| Formula | Space group | System | Theory | Volume [Å³ per atom] | experiment |
|---|---|---|---|---|---|
| tetragonal Sn3 U1 | P4/mmm | - | HSE06 | 25.7 | Sn3 U1 (Pm-3m): volume 24.75 Å³/atom (diffraction) |
| SnZnSeTe | P63mc | - | LDA | 27.7 | - |
| triclinic C<sub>6</sub>H<sub>22</sub>Br<sub>4</sub>N<sub>2</sub>Sn | P-1 | under an applied pressure of 4 GPa | PET-MAD-S 1.6+D3(BJ) (machine-learned potential) | 9.3 | - |
| trigonal Al3 Ni2 Pt1 | P3m1 | biaxial ε<sub>∥</sub> = +1%, (10-10) plane | rVV10 | 14.1 | - |
| hexagonal Au1 Ga1 Sc1 | P-6m2 | - | PBEsol | 17.9 | - |
| monoclinic C<sub>10</sub>H<sub>4</sub>Br<sub>2</sub>N<sub>4</sub>S<sub>4</sub> | P2<sub>1</sub>/c | under an applied pressure of 3 GPa | rVV10 | 13.1 | C10H4Br2N4S4 (P21/c) at ambient pressure: volume 15.41 Å³/atom (296 K, diffraction) |
| tetragonal Al1 Fe7 | I4/mmm | biaxial ε<sub>∥</sub> = +1.2%, (001) plane | LDA | 10.7 | - |
| monoclinic C4 Nb3 Sc1 Y1 | Cm | biaxial ε<sub>∥</sub> = -1.2%, (001) plane | HSE06 | 13.1 | - |